Calculated properties

Y4N2STe2 (C2/m), -0.8% uniaxial strain along [001] / HSE06 / theoretical lowest direct band-gap energy E$_{dir}$ 1.774 eV / elastic strain energy 0.255 meV atom⁻¹ / uniaxial stress (+ tensile, − compressive) -0.360 GPa
monoclinic arsenic telluride / r2SCAN+D3(BJ) / volume per atom 29 Å3/atom [observed: volume 28.25 Å³/atom (diffraction)]
In$_2$Rh$_2$Sn (P$\bar{3}$m1) / PET-OMAD-S (machine-learned potential) / elastic constant C$_{44}$ 48.41 GPa / Poisson's ratio ν$_H$ in the Hill approximation 0.326 / polycrystalline longitudinal sound velocity 4.408 km s⁻¹ / shear sound speed (polycrystalline) 2.238 km s⁻¹ / Debye temperature derived from elastic moduli 280.4 K
C4MnNS5 (C2/c) / HSE06+D3(BJ) / electron band mass 2.00 m0